Simulation summary

Within r²SCAN+DMFT at 600 K with a fixed double counting, paramagnetic, orthorhombic La-Ru-Tl compound La5RuTl2 in Pbam, #55 is found to have a paramagnetic DMFT band gap of 0.0 eV, a m*/m_band (DMFT) of 1.00, a DMFT Sommerfeld coefficient per mole of formula units of 15.8 mJ/(mol K²), a highest DMFT-calculated instantaneous local moment along the quantization axis of 1.45 μ_B and a largest screened local moment along one axis from paramagnetic DMFT of 0.00 μ_B. Within DFT-r2SCAN, Fe3CoB3 in I-4m2 is found to have a max. atomic moment of 2.69 μ_B, a magnetisation μ0M of 1.31 T, a magnitude of the spin polarisation of the Fermi-level density of states of 26 % and a lowest energy among non-FM spin configurations, referenced to FM of 6 meV per magnetic atom. Within DFT-r2SCAN, ZrPdB in Cmcm is found to have a ΔEf of -0.83 eV per atom. rhombohedral Cs33Ti9O34 (cesium titanium oxide) in R3, #146 was studied in r²SCAN+U, where its ΔEf equals -2.14 eV per atom. Within DFT-r2SCAN, monoclinic In2SiO5 in P21/c, #14 is found to have a ΔEf of -2.21 eV per atom. Within DFT-r2SCAN, tetragonal Co-Ir compound CoIr in P4/mmm, #123 is found to have a ΔEf of 0.07 eV per atom. Within r²SCAN+U, by a search for non-collinear orders, hexagonal Cu3MnRh4O9 (copper manganese rhodium oxide) in P-6m2, #187 is found to have a net magnetic moment (non-collinear calculation) of 0.00 μB per formula unit. monoclinic MgNiTi4N6 (magnesium nickel titanium nitride) in P21/m, #11 (double counting: fixed, bands: r2scan, kelvin: 600) was studied in r²SCAN+DMFT at 600 K with a fixed double counting, where its proportion of states on the magnetic ions at the poorer edge of the DMFT band gap, defined as 0 if the gap is absent or set by a broad band equals 0.00 %. Within DFT-r2SCAN, orthorhombic In2WO3 (indium tungsten oxide) in Cmcm, #63 (nonmagnetic calculation) is found to have a theoretical density of 6.54 g/cm3, a crystal binding energy relative to isolated atoms of 5.02 eV per atom and a total density of states (TDOS) at EF of 0.178 per eV per atom. monoclinic SrAuSnF7 (strontium gold tin fluoride) in Pc, #7 was studied in DFT-r2SCAN, where its ΔEf equals -2.78 eV per atom. Within DFT-r2SCAN, orthorhombic Cd3NiCr8S16 (cadmium nickel chromium sulfide) in Cmc21, #36 is found to have a net magnetic moment μ of 0.79 μ_B/atom. tetragonal K3V2O6 (potassium vanadium oxide) in I4/mmm, #139 was studied in r²SCAN+U, where its bulk modulus K equals 78 GPa. Within DFT-r2SCAN, the (110) facet of orthorhombic LaCoGe2 (lanthanum cobalt germanide) in Cmcm, #63 is found to have a WF of 3.03 eV. hexagonal Ti3B4C in P63/mmc, #194 was studied in DFT-HSE06, where its K_HSE06 equals 271 GPa, its shear modulus calculated with the HSE06 hybrid functional equals 260 GPa and its modulus of elasticity (HSE06) equals 590 GPa. trigonal La3GaP4 (lanthanum gallium phosphide) in P3m1, #156 was studied in r²SCAN+rVV10, where its max. atomic moment equals 0.22 μ_B, its magnetisation μ0M equals 0.00 T, its magnitude of the spin polarisation of the Fermi-level density of states equals 47 % and its lowest energy among non-FM spin configurations, referenced to FM equals 35 meV per magnetic atom. Within DFT-r2SCAN, KNaTiF6 in F-43m is found to have a calculated minimum direct band gap of 5.48 eV. tetragonal BaCuO2 (barium copper oxide) in P42/mmc, #131 was studied in r²SCAN+U, where its bulk modulus K equals 113 GPa. Experiment gives BaCuO2 (Im-3m) a bulk modulus of 114 GPa. Within DFT-r2SCAN, monoclinic B3NO6 in C2, #5 is found to have a bulk modulus K of 1 GPa. monoclinic CuPtSc2O6 (copper platinum scandium oxide) in C2/m, #12 was studied in DFT-r2SCAN, where its max. atomic moment equals 0.61 μ_B, its magnetisation μ0M equals 0.00 T and its lowest energy among non-FM spin configurations, referenced to FM equals -2.6 meV per magnetic atom. trigonal TiIrF5 (titanium iridium fluoride) in P-3m1, #164 was studied in r²SCAN+U, where its volume equals 16.6 Å3/atom. Within DFT-r2SCAN, rhombohedral Al3NbO6 (aluminum niobium oxide) in R-3, #148 (remark: the magnetic order is undecided) is found to have a net magnetic moment μ of 0.00 μ_B/atom. hexagonal GaVO3 (gallium vanadium oxide) in P63/mmc, #194 was studied in DFT-HSE06, where its net magnetic moment μ equals 0.40 μ_B/atom. Within r²SCAN+rVV10, monoclinic SnTeO4 in C2/c, #15 is found to have a ΔEf of -1.41 eV per atom. The (001) facet of orthorhombic K2[B(OH)3](C4H2O4) in P212121, #19 was studied in DFT-r2SCAN, where its ionization potential equals 6.09 eV. MoCrNi6 in P4/mmm was studied in DFT-r2SCAN, where its bulk modulus K equals 219 GPa. Within DFT-r2SCAN, Li2Sc4HfV2N8 in P3m1 (remark: the magnetic order is undecided) is found to have a max. atomic moment of 1.31 μ_B, a magnetisation μ0M of 0.00 T, a magnitude of the spin polarisation of the Fermi-level density of states of 0.00 % and a lowest energy among non-FM spin configurations, referenced to FM of -78 meV per magnetic atom. Within the learned potential PET-MAD, at its own relaxed structure and not DFT's, hexagonal CdO (cadmium oxide) in P63/mmc, #194 is found to have a V0 (MLIP-relaxed structure) of 15.30 Å3/atom, a ML-potential energy of formation for structures optimised with the same potential of -1.228 eV per atom and a formation energy with respect to competing phases, with relaxations and energies from the same ML interatomic potential of 47 meV per atom. In experiments on CdO (Fm-3m), the volume is 12.94 Å³/atom (diffraction). In experiments on CdO (fcc, Fm-3m), the formation enthalpy is -1.338 eV/atom (298 K). Bi4IrO9 in P1 was studied in DFT-r2SCAN, where its volume equals 14.8 Å3/atom. Within r²SCAN+rVV10, orthorhombic In2SiTe5 in Cmc21, #36 is found to have a volume of 34.5 Å3/atom. Within DFT-r2SCAN, cubic Pd7Te (palladium telluride) in Fm-3m, #225 is found to have a net magnetic moment μ of 0.00 μ_B/atom. Within DFT-r2SCAN, rock-salt ScSb in Fm-3m, #225 is found to have a ΔEf of -1.12 eV per atom. Measurements on it find a formation enthalpy of -224 kJ/mol (298 K, direct synthesis calorimetry). tetragonal Co5Al4Si (cobalt aluminum silicide) in P4/mmm, #123 was studied in DFT-r2SCAN, where its theoretical density equals 6.44 g/cm3, its signed distance to the hull of all other phases (positive above) equals 15 meV per atom, its crystal binding energy relative to isolated atoms equals 4.78 eV per atom and its total density of states (TDOS) at EF equals 0.31 per eV per atom.